First-principles data

Compound, Symmetry, Functional, Average volume per atom [Å3/atom], lab value
BaTiN2, P4/nmm, GGA-PBEsol, 15.5, -
La3Te2Br2, R-3m, vdW-DF3-opt2, 33.6, -
AlBO3, P21/c, r2SCAN meta-GGA, 7.7, AlBO3 (R-3c): volume = 7.91 Å³/atom (diffraction)
Lu3SbSe6, C2/c, r2SCAN+rVV10, 27.3, -
TiIr3B4, P63/m, r2SCAN meta-GGA, 10.5, -
ScGaS3, P-3m1, r2SCAN+D4, 21.7, -
Tl3BS3, R3m, r2SCAN+rVV10, 25.3, Tl3BS3 (P21/m): volume = 24.98 Å³/atom (diffraction)
ZnGaAlSe4, I-4, r2SCAN+rVV10, 23.7, -
Li2SrCaH6, Fm-3m, r2SCAN meta-GGA, 10.2, -
La2ThTe3, I4/mmm, r2SCAN+rVV10, 32.8, -
LiLaSb, I4/mmm, r2SCAN meta-GGA, 28.0, -
LaPt3B, Pm-3m, r2SCAN+rVV10, 16.9, -
Ba2Pt2H, Pmmn, r2SCAN meta-GGA, 26.9, -
Li4Ti5O12, C2/c, r2SCAN meta-GGA, 10.4, -
geversite (PtSb2), -, r2SCAN+rVV10, 22.7, volume = 22.28 Å³/atom (diffraction)
Rb3MgH5, I4/mcm, r2SCAN meta-GGA, 21.3, Rb3MgH5 (P4/ncc): volume = 22.23 Å³/atom (diffraction)